Calculated properties

| crystal | space group | case | measured | method | remark | result |
|---|---|---|---|---|---|---|
| Zr2N2ClBr | - | bismuth-on-zirconium substitution (site 1 of 2) in a sheet, 1/8 substitution | - | HSEsol | doubtful | net spin magnetic moment per cell 1 Bohr magnetons |
| WS2 | - | tellurium-on-sulfur substitution in a sheet, 1/24 substitution | - | PW91 | doubtful | EA 3.85 eV |
| Al5P2As2Sb | Imm2 | tin-on-phosphorus substitution (site 1 of 2), 1/6 substitution | - | mBJ | doubtful: the moment doesn't fit the electron count, so bands are partly filled on this k-mesh | net spin magnetic moment per cell 0.847 Bohr magnetons; largest on-site spin moment 0.143 Bohr magnetons |
| TiGa3 | Pm-3m | - | - | PBEsol | - | DOS within ~0.4 eV of EF 0.537 states/eV per atom |
| PdAu | R-3m | (11-20) surface, 7.0 Å film | - | PBE | - | work function Φ 4.88 eV |
| rock-salt SrS | Fm-3m | (110) surface, 12.7 Å film | bulk SrS (Fm-3m): band gap = 4.1 eV | r2SCAN | - | computed energy band gap 2.56 eV |
| beta-Sn | I4_1/amd | (100) face, film thickness 8.7 Å | work function = 4.4 eV ((100) face) | LDA | - | work function Φ 4.49 eV |
| In | I4/mmm | (001) surface, 11.3 Å film | - | PBEsol | - | DOS within ~0.2 eV of EF 0.547 states/eV per atom |
| FeB-type TiSi | - | (010) face, film thickness 9.1 Å | - | PBEsol | - | work function Φ 3.98 eV |
| Ge2SiN4 | Cc | - | - | PBE | - | lattice parameter a 6.788 angstrom; length of lattice vector b 9.527 angstrom; unit-cell edge length c 5.835 angstrom |
| Ge5STe4 | Cm | - | - | MACE-MPA-0 (machine-learned potential) | - | E_f -0.12 eV/atom |
| RbLuOS | R3m | (11-20) surface, 5.5 Å film | - | PBE+D3(BJ) | doubtful: it includes the strain energy of another functional's geometry | E_surf 0.71 J m-2 |
| TaNbC2 | P-6m2 | (11-20) face, film thickness 6.0 Å | - | PBEsol | - | DOS within ~0.2 eV of EF 0.445 states/eV per atom |
| BiSbSe2Te | - | atomically thin sheet | - | LDA | - | EA 4.94 eV |
| Mg2GaAl3O8 | C2/m | indium-on-magnesium substitution, 1/4 substitution | - | PBE+D3(BJ) | - | computed largest spacing between adjacent energy levels near the Fermi level 2.986 eV; computed ε(lowest unoccupied) − ε(highest occupied) 0.000 eV |
| Co | Fm-3m | (001) face, film thickness 13.8 Å | Co (Fm-3m): mean surface energy = 2.282 J/m² (high temperature, near melting point) | EAM (force field) | - | E_surf 2.47 J m-2 |
| GeAsSe | Pnna | sheet, 1 layer | - | HSE06@PBE | - | computed energy band gap 2.74 eV |
| alpha-Li2O | - | - | formation enthalpy = -597.9 kJ/mol (cubic, 298.15 K) | r2SCAN | - | E_f -2.04 eV/atom |
| AgPAsI | Pmm2 | - | - | PBE+D3(BJ) | doubtful: it includes the strain energy of another functional's geometry | E_f 0.21 eV/atom |
| CuSn4 | Ccce | (110) face, film thickness 8.3 Å | - | r2SCAN | doubtful | DOS within ~0.2 eV of EF 0.368 states/eV per atom |
| PdAg2 | C2/m | (100) face, film thickness 12.7 Å | - | PBEsol | - | nearest-neighbor distance averaged over all atoms 2.754 angstrom; distance between the top and bottom atomic planes of the slab 11.24 angstrom; shortest interatomic distance d_min 2.704 angstrom |
| orthorhombic NaTaO3 | Pnma | (001) surface, 5.5 Å film | bulk NaTaO3 (orthorhombic, Pnma): band gap = 4.1 eV (direct) | HSE06 | - | computed Eg^dir 5.058 eV |
| CdI2-type HfS2 | - | atomically thin sheet, layer count 3 | - | PBE | - | VBM depth below vacuum 6.36 eV |
| TaNbO5 | P2/m | neutral vacant niobium site, periodic cell with 28 atoms | - | PBEsol | - | average outward displacement of the defect's nearest neighbors 0.149 angstrom; maximum change in position of a host atom 0.830 angstrom |
| cubic SrTiO3 | Pm-3m | neutral strontium antisite on the titanium site, periodic cell with 40 atoms | undoped SrTiO3 (Pm-3m): band gap = 3.2 eV (298 K) | PBE | doubtful: the moment doesn't fit the electron count, so bands are partly filled on this k-mesh | computed largest spacing between adjacent energy levels near the Fermi level 1.844 eV; computed ε(lowest unoccupied) − ε(highest occupied) 0.000 eV |
| In2AlGa5 | Fmmm | - | - | PBE | - | cell volume per atom 20.8 Å^3/atom |
| TiTaAl2 | Pmmm | hafnium-on-tantalum substitution, 1/8 substitution | - | PBEsol | - | ΔE_sub -0.15 eV |
| InGaTe2 | R-3m | zinc-on-gallium substitution, 1/7 substitution | - | PBEsol | - | lattice parameter a 4.233 angstrom; unit-cell edge length c 20.63 angstrom; average nearest-neighbor distance at the 6-coordinate dopant site 2.882 angstrom; volume change per atom -0.654 % |
| SnWO4 | I4_1md | (110) face, film thickness 4.8 Å | - | r2SCAN+D3(BJ) | doubtful: it includes the strain energy of another functional's geometry | E_surf -0.05 J m-2 |
| Sc2Ta2GaAs | F222 | - | - | PET-OMAD-S (machine-learned potential) | without LO-TO splitting | maximum zone-center phonon frequency (no LO-TO splitting) 295 cm-1 |
| thortveitite-type In2Ge2O7 | - | (110) face, film thickness 15.7 Å | - | MACE-MPA-0 (machine-learned potential) | - | E_surf 0.75 J m-2 |
| FePtNi2 | Pmmm | (110) face, film thickness 6.2 Å | - | LDA | - | E_surf 2.25 J m-2 |